Computed values

When Ag₂Pb₂S₃ (space group C2/m) (with the lattice vectors of Na₂Pb₂S₃) is calculated with evGW@r²SCAN, the theoretical bandgap energy is 1.63 eV.
We ran DFT-HSE06 on KLiTlTaSe4 (space group I222) and found that its formation energy per atom is -1.01 eV/atom.
When PbCd₅Se₆ (space group R3) is calculated with DFT-PBEsol, the elastic-constant Debye temperature T_D is 136.1 K.
When unstrained Mg (hcp, P63/mmc) is measured, the electron–phonon coupling constant is 0.29 (tunnelling, proximity tunnel effect). We ran DFT-PBEsol on hcp magnesium metal (space group P6₃/mmc) ([112̄0] axis strained uniaxially by -2.4%) and found that its electron-phonon coupling constant λ is 0.238 and its mean free path of electrons at 300 K is 26.41 nm.
When Ti₂AlCu (space group P4/mmm) is calculated with EAM (force field) (remark: doubtful: it relaxed to a cell whose proportions differ from the given one's by over 8%), the lowest Γ-point phonon frequency excluding acoustic modes (imaginary reported as negative) is 152.6 cm-1.
We ran DFT-r2SCAN on KNbO₃ (potassium niobium oxide) (space group Amm2) (sheared by +1.12% between the [001] and [100] axes) and found that its energy relative to the unstrained structure is 0.343 meV atom⁻¹ and its stress in shear is 0.873 GPa.
When Ba₂ZrTiO₆ (space group Fm3̄m) is calculated with DFT-PBEsol (remark: without LO-TO splitting), the maximum zone-center phonon frequency (no LO-TO splitting) is 779 cm-1.
We ran DFT-r2SCAN on ScGaO₃ (space group Pcca) (remark: without LO-TO splitting) and found that its maximum zone-center phonon frequency (no LO-TO splitting) is 798 cm-1.
We ran rSCAN on AlB₂N₃ (space group P3m1) (under 2.5 GPa pressure) and found that its theoretical bandgap energy is 3.66 eV.
When Ni₂AuCd (space group P4/mmm) is calculated with HSEsol+SOC, the theoretical bandgap energy is 0.00 eV.
When In₂GaAlP₄ (space group Pm) ([010] axis strained uniaxially by -2%) is calculated with DFT-PBEsol (remark: without LO-TO splitting), the maximum zone-center phonon frequency (no LO-TO splitting) is 420 cm-1.
When K₂ThBr₆ (space group P3̄1m) ([112̄0] axis strained uniaxially by +2%) is calculated with HSE06+D3(BJ) (remark: without LO-TO splitting), the maximum zone-center phonon frequency (no LO-TO splitting) is 181 cm-1.
When Ti2Ru3P2 (space group R3m) is calculated with PET-MAD-S 1.6 (machine-learned potential), the C44 is 78.53 GPa, the Poisson's ratio ν_H in the Hill approximation is 0.316, the speed of sound (longitudinal, polycrystalline) is 6.299 km/s, the transverse elastic wave velocity in the polycrystal is 3.270 km/s and the elastic-constant Debye temperature T_D is 449.5 K.
When TiC (space group Immm) (on the lattice of TiB) is calculated with DFT-HSE06, the D(E) averaged from about 0.4 eV below to about 0.4 eV above E_F is 0.100 states/eV per atom.
When CoNiGeSi₃ (space group R3m) ([0001] axis strained uniaxially by +0.8%) is calculated with DFT-HSE06, the theoretical bandgap energy is 0.00 eV.
We ran HISS+SOC on In₇PAs₆ (space group R3m) (under 2 GPa pressure) and found that its V/N is 26.7 Å³ per atom.
When Ba₄SSe₃ (space group Cmmm) is calculated with PET-OMat-S (machine-learned potential), the V/N is 36.4 Å³ per atom.
Measurements on AgAlSe2 (I-42d) find a volume of 23.83 Å³/atom (diffraction). When AgAlSe₂ (silver aluminum diselenide) (space group P3m1) is calculated with MACE-MPA-0 (machine-learned potential), the V/N is 22.0 Å³ per atom.
When SnPb₃Ge₂Si₂ (space group C2) is calculated with PET-OMAD-S (machine-learned potential), the V/N is 29.5 Å³ per atom.
We ran DFT-PBEsol on hexagonal delafossite ScCuO₂ (sheared by +2.25% between the [0001] and [112̄0] axes) and found that its energy relative to the unstrained structure is 0.373 meV atom⁻¹ and its stress in shear is 0.420 GPa.
When M-yttrium orthotantalate (space group C2/c) (under 4.5 GPa pressure) is calculated with DFT-HSE06, the largest O–ligand distance in the first coordination shell is 1.938 Å and the volume strain ε_V is -2.602 %.
When KCuF₂ (space group R3̄m) is calculated with DFT-PBEsol (remark: without LO-TO splitting), the maximum zone-center phonon frequency (no LO-TO splitting) is 605 cm-1.
When AgSbS (space group C2/m) (under 6 GPa pressure) is calculated with DFT (LDA), the V/N is 20.2 Å³ per atom.
We ran BEEF-vdW on VRe₂ (space group I4/mmm) and found that its V/N is 14.3 Å³ per atom.